First-principles data

- La4IrSe2S [P2/m]: r²SCAN+rVV10 interband contribution to ε2 at 0.5 eV 33, interband contribution to ε2 at 0.75 eV 18, interband contribution to ε2 at 1 eV 8.8, interband contribution to ε2 at 1.25 eV 5.7, interband contribution to ε2 at 1.5 eV 4.9, interband contribution to ε2 at 2 eV 3.3
- K2Pb2USe6 [C2/m]: r²SCAN+rVV10 formation energy per atom -1.09 eV per atom
- C13H9N3O2 [P2_1]: r²SCAN+rVV10 shifted to the HSE06 gap n∞ 1.90, optical dielectric constant 3.60, refractive index at a wavelength of 589 nm 1.98, birefringence Δn at long wavelengths 0.470, 589 nm birefringence 0.563, Abbe number 11
- YMg4Au5 [P4/mmm]: r²SCAN n(Y 4d) per atom summed over filled states 2.3, occupied Y 4d band centre relative to EF -2.72 eV, n(Au 5d) per atom summed over filled states 9.8, occupied Au 5d band centre relative to EF -5.02 eV
- Zr2TiRu3 [P4/mmm]: r²SCAN real part of the dielectric constant at a wavelength of 633 nm 13, imaginary permittivity ε″ at 633 nm 29
- Ti2Se3 [C2/c]: HSE largest unsigned sphere-projected magnetic moment among titanium sites 0.80 Bohr magnetons
- K2Nd2PaSe6 [C2/m]: HSE (remark: 4f levels left out) calculated direct band gap 2.01 eV
- Yb2Te4SO14 [P-1]: r²SCAN ⟨V_Bader⟩(Yb) 12.1 Å3, ⟨V_Bader⟩(Te) 18.2 Å3, ⟨V_Bader⟩(S) 3.5 Å3, ⟨V_Bader⟩(O) 14.1 Å3
- RbCuPdSe5 [P21/m]: r²SCAN n(Se 4p) per atom summed over filled states 4.4, centroid of the occupied Se 4p PDOS (E_VBM = 0) -3.23 eV
- CuCrO2 [C2/m]: r²SCAN+U formation energy per atom -1.75 eV per atom [experiment: CuCrO2 (delafossite 3R, R-3m): formation enthalpy -670.8 kJ/mol (powder, 298 K, third-law analysis of literature emf data with measured heat capacity)]
- Cs2Np2SnSe6 [C2/m]: HSE calculated direct band gap 1.46 eV
- MnPt2Ag [P4/mmm]: r²SCAN calculated Eg 0.00 eV
- IrGe [P6_3/mmc]: r²SCAN Ir 5d partial density of states at the Fermi level per eV per Ir atom 0.37, Ge 4s partial density of states at the Fermi level per eV per Ge atom 0.050, Ge 4p partial density of states at the Fermi level per eV per Ge atom 0.21
- Li2Cr2O7·2H2O [C2/c]: r²SCAN C11 63.0 GPa, C12 27.1 GPa, C13 11.5 GPa, C22 67.2 GPa, C23 17.1 GPa, C33 46.3 GPa
- Sc4V2In3N3 [C2/c]: r²SCAN maximum ρλ over the transport axes 877 ×10⁻¹⁶ Ω m²
- Ta2MnAl3 [P63/mmc]: r²SCAN dNN(Al–Al) 2.52 Å, minimum Mn–Al interatomic distance 2.52 Å, minimum Ta–Al interatomic distance 2.92 Å
- Na3Ag4F8 [C2/m]: r²SCAN saturation magnetisation μ_0M_s 0.031 T, spin polarisation at the Fermi level -65 %
- RhIn8Bi2 [Cm]: r²SCAN ⟨V_Bader⟩(Rh) 21.0 Å3, ⟨V_Bader⟩(In) 25.0 Å3, ⟨V_Bader⟩(Bi) 34.1 Å3
- Ca2CrHfO6 [P2_1/c]: r²SCAN+U mean atomic volume 11.6 Å³/atom
- La2Au4AlSi3 [P-4m2]: r²SCAN real part of the dielectric constant at a wavelength of 633 nm 5.9, imaginary permittivity ε″ at 633 nm 18
- YRuRhB2 [I-4m2]: r²SCAN average QTAIM charge of Y 1.83 e, average QTAIM charge of Ru -0.52 e, average QTAIM charge of Rh -0.66 e, average QTAIM charge of B -0.32 e
- HfFe2Pd9 [P4/mmm]: r²SCAN bulk modulus B 187 GPa
- C17H11NdO11 [P-1]: r²SCAN+rVV10 ⟨V_Bader⟩(Nd) 15.9 Å3, ⟨V_Bader⟩(H) 4.7 Å3, ⟨V_Bader⟩(C) 8.6 Å3, ⟨V_Bader⟩(O) 15.8 Å3
- LaCu2Al4Si [P4/nmm]: r²SCAN intraband plasma frequency 4.29 eV, rms electron group velocity at EF 7.46 ×10⁵ m/s, ρλ 22.7 ×10⁻¹⁶ Ω m², lowest free-carrier plasma energy 2.65 eV, maximum Drude plasma frequency 4.91 eV, ρλ product along the best axis 18.5 ×10⁻¹⁶ Ω m²